PBEsol run on tetragonal ordered Mg0.2Hg0.8Te in I-4m2 finished: a = 4.612 Å, c-axis lattice parameter = 32.30 Å, density = 7.078 g/cm3, average nearest-neighbour interatomic distance = 2.811 Å, minimum first-shell coordination distance d_min of Mg = 2.789 Å, distance from magnesium to the furthest atom in its first coordination sphere = 2.789 Å
PBEsol run on tetragonal Nb2SrO6 in P4/mmm finished: a = 3.924 Å, c-axis lattice parameter = 7.952 Å, density = 5.009 g/cm3, average nearest-neighbour interatomic distance = 2.043 Å, minimum first-shell coordination distance d_min of Sr = 2.697 Å, distance from strontium to the furthest atom in its first coordination sphere = 2.775 Å [measured: Nb2SrO6 (P21/c): density = 5.174 g/cm³ (from XRD lattice parameters)]
PBEsol run on orthorhombic NiMnF4 in Cmmm, (100) biaxial strain, ε = +1.5% finished: a = 6.616 Å, cell length b = 6.824 Å, c-axis lattice parameter = 3.194 Å, density = 4.368 g/cm3, average nearest-neighbour interatomic distance = 2.035 Å, minimum first-shell coordination distance d_min of Ni = 2.031 Å
PBE run on HfTa3NbC5 in Imm2, -1.5% biaxial strain in the (001) plane finished: a = 3.140 Å, cell length b = 4.443 Å, c-axis lattice parameter = 16.08 Å, density = 12.94 g/cm3, average nearest-neighbour interatomic distance = 2.221 Å, minimum first-shell coordination distance d_min of Nb = 2.221 Å
PBEsol run on monoclinic Si2GeN4 in P2_1/m, (100) biaxial strain, ε = -1.2% finished: a = 7.774 Å, cell length b = 2.929 Å, c-axis lattice parameter = 7.679 Å, density = 4.019 g/cm3, average nearest-neighbour interatomic distance = 1.741 Å, minimum first-shell coordination distance d_min of Si = 1.726 Å
PBE+D3(BJ) run on trigonal ordered In0.25Ga0.75Te0.25Se0.75 in P3m1, (0001) biaxial strain, ε = -0.8% finished: a = 3.886 Å, c-axis lattice parameter = 16.39 Å, density = 5.332 g/cm3, average nearest-neighbour interatomic distance = 2.550 Å, minimum first-shell coordination distance d_min of Se = 2.508 Å, distance from selenium to the furthest atom in its first coordination sphere = 2.630 Å
PBE run on orthorhombic PtNa2O2 in Immm, (001) biaxial strain, ε = -1.2% finished: a = 3.136 Å, cell length b = 4.587 Å, c-axis lattice parameter = 9.669 Å, density = 6.520 g/cm3, average nearest-neighbour interatomic distance = 2.166 Å, minimum first-shell coordination distance d_min of O = 2.063 Å [measured: PtNa2O2 (Immm): a = 3.119, b = 4.585, c = 9.588 Å (diffraction, on the paper's own axes)]
PBEsol run on tetragonal CuFeLi2O4 in I-4m2 finished: a = 4.030 Å, c-axis lattice parameter = 8.284 Å, density = 4.869 g/cm3, average nearest-neighbour interatomic distance = 1.945 Å
PBEsol run on high-temperature V3O5 finished: a = 9.976 Å, cell length b = 4.916 Å, c-axis lattice parameter = 7.023 Å, density = 4.851 g/cm3, average nearest-neighbour interatomic distance = 1.903 Å, β (conventional cell) = 112.2 ° [measured: V3O5 (low-temperature phase, P2/c): density = 4.72 g/cm³ (298 K, calculated from X-ray cell)]
PBE run on cubic double perovskite OsCaBa2O6, at 12 GPa finished: a = 8.199 Å, density = 7.242 g/cm3, average nearest-neighbour interatomic distance = 2.138 Å, minimum first-shell coordination distance d_min of Ca = 2.187 Å, distance from calcium to the furthest atom in its first coordination sphere = 2.187 Å, volume strain ε_V = -8.359 % [measured: OsCaBa2O6 (double perovskite, Fm-3m) at ambient pressure: a = 8.319 Å]
PBE run on tetragonal SnRuSr2O6 in I4/m, +0.8% strain applied along the [001] axis finished: a = 5.660 Å, c-axis lattice parameter = 8.261 Å, density = 6.161 g/cm3, average nearest-neighbour interatomic distance = 2.136 Å, minimum first-shell coordination distance d_min of Ru = 2.001 Å, distance from ruthenium to the furthest atom in its first coordination sphere = 2.033 Å
PBE run on Cs4ClBr3 in Cmmm, -0.5% biaxial strain in the (001) plane finished: a = 8.643 Å, cell length b = 17.28 Å, c-axis lattice parameter = 4.349 Å, density = 4.125 g/cm3, average nearest-neighbour interatomic distance = 3.722 Å, minimum first-shell coordination distance d_min of Cl = 3.703 Å
PBE run on orthorhombic CoRhRuTa in Pmmm finished: a = 3.775 Å, cell length b = 3.819 Å, c-axis lattice parameter = 3.860 Å, density = 13.25 g/cm3, average nearest-neighbour interatomic distance = 2.685 Å, minimum first-shell coordination distance d_min of Ta = 2.685 Å
rev-vdW-DF2 run on trigonal ScGe2SbTe5 in P3m1, at 0.5 GPa finished: a = 4.200 Å, c-axis lattice parameter = 16.97 Å, density = 6.084 g/cm3, average nearest-neighbour interatomic distance = 2.921 Å, minimum first-shell coordination distance d_min of Sb = 2.966 Å, distance from antimony to the furthest atom in its first coordination sphere = 3.260 Å
PBE run on tetragonal TaHf2SiO8 in P-4m2, at 1.5 GPa finished: a = 3.504 Å, c-axis lattice parameter = 10.46 Å, density = 8.968 g/cm3, average nearest-neighbour interatomic distance = 1.979 Å
PBEsol run on tetragonal MoTaN in P4/nmm finished: a = 3.068 Å, c-axis lattice parameter = 7.753 Å, density = 13.24 g/cm3, average nearest-neighbour interatomic distance = 2.168 Å [measured: a = 3.081, c = 7.8 Å (diffraction)]